Ti2PtGe2 in P4/mbm was studied in HSE06 hybrid DFT, where its volume equals 15.6 Å^3/atom.
Within PET-OMat-S (machine-learned potential), In2AuCoSb2 in R-3m is found to have a volume of 22.9 Å^3/atom.
Within vdW-DF3-opt1, WS2O in Cmme is found to have a volume of 22.6 Å^3/atom.
In experiments on LaVO4 (P21/c), the volume is 13.91 Å³/atom (diffraction). tetragonal LaVO4 in I41/amd was studied in PBEsol+U, where its volume equals 15.0 Å^3/atom.
Within r2SCAN meta-GGA, Ba2Ti2O5 in P4/mmm is found to have a volume of 14.3 Å^3/atom.
Measurements on AgHg3SbO6 (R-3c) find a volume of 15.32 Å³/atom (293 K, diffraction). AgHg3SbO6 in R-3c was studied in r2SCAN meta-GGA, where its volume equals 15.4 Å^3/atom.
perovskite LuGaO3 in Pnma was studied in MACE-MPA-0 (machine-learned potential), where its volume equals 10.9 Å^3/atom.
Fe4Pt in I4/m was studied in DFT (PBEsol), where its volume equals 12.1 Å^3/atom.